Computed values

[DFT (r2SCAN)] rock-salt lanthanum monotelluride (Fm-3m, No. 225), -4.5% isotropic strain within the (111) plane: volume = 33.3 Å³ per atom [experimental value: unstrained LaTe (Fm-3m): volume 32.91 Å³/atom (diffraction)]
[DFT (PBEsol)] rock-salt scandium monosulfide (Fm-3m, No. 225), [001] axis strained by +2.4%, remaining dimensions unchanged (remark: doubtful): bulk resistivity at room temperature = 39.3 μΩ-cm [experimental value: unstrained ScS (Fm-3m): resistivity 20 μΩ cm (300 K)]